{"compound": "orthorhombic LiBe2FeO4", "space_group": "I2_12_12_1, no. 24", "method": "r²SCAN+U", "energy of formation [eV/atom]": -2.4}
{"compound": "HgS", "space_group": "Pnma", "measured": "HgS (P3121): formation enthalpy -58.2 kJ/mol (298 K, red form)", "method": "r²SCAN+rVV10", "energy of formation [eV/atom]": -0.2}
{"compound": "tetragonal BaSr3Nb2Mo2O12", "space_group": "P-4, no. 81", "method": "r²SCAN+rVV10", "energy of formation [eV/atom]": -3.0}
{"compound": "KClO3 phase II", "measured": "KClO3 (P21/m): formation enthalpy -397.7 kJ/mol (298.15 K, National Bureau of Standards evaluation of thermochemical measurements)", "method": "r2SCAN meta-GGA", "energy of formation [eV/atom]": -0.8}
{"compound": "monoclinic ordered Mg0.75Zn0.25Se", "space_group": "Cm, no. 8", "method": "HSEsol", "energy of formation [eV/atom]": -1.3}
{"compound": "tetragonal RbNiO2", "space_group": "I-42d, no. 122", "method": "r²SCAN+rVV10", "energy of formation [eV/atom]": -1.3}
{"compound": "orthorhombic SrGa2Ge4", "space_group": "Cmc2_1, no. 36", "method": "r2SCAN meta-GGA", "energy of formation [eV/atom]": -0.3}
{"compound": "triclinic MgThI5Br", "space_group": "P1, no. 1", "system": "no spin", "method": "r²SCAN+U", "energy of formation [eV/atom]": -1.4}
{"compound": "orthorhombic RbFeBeAs2", "space_group": "Cccm, no. 66", "method": "r²SCAN+rVV10", "energy of formation [eV/atom]": -0.4}
{"compound": "monoclinic Rb2PbMgBr6", "space_group": "C2/m, no. 12", "method": "r²SCAN+rVV10", "energy of formation [eV/atom]": -1.6}
{"compound": "ThSi2-type BaGe2", "method": "r2SCAN meta-GGA", "energy of formation [eV/atom]": -0.6}
{"compound": "tetragonal SrCu2O3", "space_group": "I4_1/amd, no. 141", "method": "r²SCAN+rVV10", "energy of formation [eV/atom]": -1.6}